At the PBE level, a nanosheet of VWS2Te2 (+3% in-plane biaxial strain) shows a calculated electronic band gap of 0.00 eV. At the GW (G0W0 from PBEsol) level, InGaO3 (#194) shows a calculated electronic band gap of 2.51 eV. Experiment gives InGaO3 (β-Ga2O3 type, C2/m) a band gap of 3.3 eV (approximate). According to GW (G0W0 from PBE), SnSiC2 (#186) has a calculated electronic band gap of 1.70 eV. At the PBE0@PBE level, GaBN2 (#25) (at a pressure of 1.5 GPa) shows a calculated electronic band gap of 4.52 eV. According to PBE, Ruddlesden-Popper Ba2PbO4 (I4/mmm) has a calculated electronic band gap of 1.47 eV. As measured, Ba2PbO4 (I4/mmm) has a band gap of 1.7 eV (tetragonal, powder). According to GW (G0W0 from PBE), PbRbI2Br (#47) (1.5 GPa, Pmmm initial configuration) has a calculated electronic band gap of 2.95 eV. According to HSE06, Mg2SnSe3 (Immm) (on the lattice of Mg2SnS3) has a calculated electronic band gap of 0.68 eV. According to GW (G0W0 from PBE), SnS2 (#227) has a calculated electronic band gap of 1.80 eV. Experiment gives SnS2 (CdI2 type, P-3m1) a band gap of 2.22 eV (single crystal, 300 K, indirect, allowed transitions, optical absorption). At the AM05 level, Bi2TiScO6 (Amm2) (on the lattice of Bi2TiAlO6) shows a calculated electronic band gap of 0.00 eV. According to r2SCAN, Tl2As2SnS6 (P-3) (+2.4% biaxial strain in the (0001) plane, other dimensions held) has a calculated electronic band gap of 1.03 eV. In the lab, unstrained Tl2As2SnS6 (P-3) shows a band gap of 1.68 eV (powder, diffuse reflectance). According to PBEsol, NiCo2RuSi8 (#10) (under biaxial strain of -2.4% in the (100) plane) has a calculated electronic band gap of 0.00 eV. According to HSE06@PBE, Ga5AlP6 (Pm) (+3% biaxial strain in the (001) plane) has a calculated electronic band gap of 1.82 eV.